DFT results

With GGA-PBEsol, we obtain for the (100) surface of Hf2Si (I4/mcm) (6.5 Å film) a N(E) within ~0.2 eV of EF of 0.835 states/eV per atom.
As measured, ZrSe2 (P-3m1) has a band gap of 1.12 eV (single crystal, optical absorption). With HSE, we obtain for ZrSe2 (zirconium(IV) selenide) (Pca21) a theoretical band-gap energy of 1.32 eV.
With GGA-PBEsol, we obtain for the (010) surface of VS (Pnma) (6.3 Å film) a WF of 4.52 eV.
With DFT-LDA, we obtain for Sn-site In (site 2 of 3) in Sn5Te7 (P-3m1) (sublattice concentration 1/15) (remark: doubtful: it includes the strain energy of another functional's geometry) a substitution energy E_sub of -0.20 eV.
Calculations on NbC2 (niobium dicarbide) (P63/mmc) with HISS yield a theoretical band-gap energy of 0.00 eV.
Calculations on a (11-20) thin film of Cu2AuLa (with a thickness of about 9 Å, orientation given in the ordered crystal's own axes) with r²SCAN yield a WF of 3.67 eV.
With HSE, we obtain for a neutral Pd vacancy defect (site 2 of 5) in AuPd14Sc (P4/mmm) (32-atom supercell) a N(E) within ~0.4 eV of EF of 0.888 states/eV per atom.
Calculations on Al-site Pt (site 1 of 3) in Al5Mo (P6322) (sublattice concentration 1/30) with r2SCAN-L yield a N(E) within ~0.4 eV of EF of 0.349 states/eV per atom.
With r²SCAN, we obtain for Pt substituting for Ag in IrAg2Zn8 (Immm) (1 in 8) a N(E) within ~0.4 eV of EF of 0.252 states/eV per atom.
With RS-DDH, we obtain for neutral Sr on the Ba site (site 1 of 2) in PbSrBa2Se4 (P2/m) (32-atom supercell) a theoretical maximum bandgap in the neighbourhood of the Fermi energy of 3.113 eV and a theoretical energy of the lowest unoccupied state relative to the highest occupied state of 3.113 eV.
Calculations on Pb substituting for As in Pt5NiAs (Pmmm) (1 in 4) with PBEsol+DMFT yield a maximum dynamically screened moment of a d shell in the paramagnetic state of 0.534 Bohr magnetons and a largest instantaneous d-electron local moment of 1.063 Bohr magnetons.
Calculations on Co4WTi (P-6m2) with r²SCAN yield an a-axis lattice constant of 4.721 Å and a cell parameter along the c axis of 7.674 Å.
Calculations on the (100) surface of CoPt2Cu (I4/mmm) (3.8 Å film) with v2-sregTM yield a magnetic moment of 0.72 Bohr magnetons per atom.
Calculations on a two-dimensional structure of Sc2SbAsSTe5 with DFT-LDA (remark: doubtful: it includes the strain energy of another functional's geometry) yield a mixing energy relative to isostructural Sc2Sb2STe5 and Sc2As2STe5 sheets of 8.805 meV/atom.
Calculations on neutral Se on the S site (3-fold site) in Pb3Mg3S4Se2 (C2) (36-atom supercell) with r2SCAN50 yield a theoretical maximum bandgap in the neighbourhood of the Fermi energy of 3.656 eV and a theoretical energy of the lowest unoccupied state relative to the highest occupied state of 3.656 eV.
With GGA-PBEsol, we obtain for InNi2La (P63/mmc) (remark: without LO-TO splitting) a highest Γ-point phonon frequency of 217 cm-1.